DFT results

## NaTl₂ScBr₆ (space group Fm-3m)
HSE06 results
calculated smallest valence-to-conduction band separation at the same k-point: 4.38 eV

## Cs₃LiSi₅ (space group P4mm)
HSE06 results
calculated smallest valence-to-conduction band separation at the same k-point: 1.45 eV

## Ni₄CrCl₁₀ (space group C2/m)
r2SCAN+U+rVV10 results
calculated smallest valence-to-conduction band separation at the same k-point: 1.37 eV

## Lu₃Ni₂TaO₉ (space group P2₁/c)
r2SCAN+U results
calculated smallest valence-to-conduction band separation at the same k-point: 3.69 eV

## BaP₇ (space group P-1)
HSE06 results
calculated smallest valence-to-conduction band separation at the same k-point: 2.42 eV

## KSnBr5 (space group R32)
HSE06 results
calculated smallest valence-to-conduction band separation at the same k-point: 3.09 eV

## BaLaCrO₄ (space group I4mm)
r2SCAN+U results
calculated smallest valence-to-conduction band separation at the same k-point: 2.66 eV

## PBr₆Cl₁₁ (space group R3)
r2SCAN+D3 results
calculated smallest valence-to-conduction band separation at the same k-point: 2.22 eV

## Cs₂NaAcI₆ (space group C2/m)
HSE06 results
calculated smallest valence-to-conduction band separation at the same k-point: 4.50 eV

## Lu₂NiCoO₆ (space group P2₁/c)
HSE06 results
calculated smallest valence-to-conduction band separation at the same k-point: 2.49 eV
theoretical density: 9.06 g cm⁻³

## lithium cobalt(II) phosphate (space group Pc)
r2SCAN+U results
calculated smallest valence-to-conduction band separation at the same k-point: 3.72 eV
lab value: LiCoPO4 (Pnma): optical gap 4.6 eV (powder, main absorption edge in diffuse reflectance)

## TlBa2TaO6 (space group Fm-3m)
HSE06 results
calculated smallest valence-to-conduction band separation at the same k-point: 4.33 eV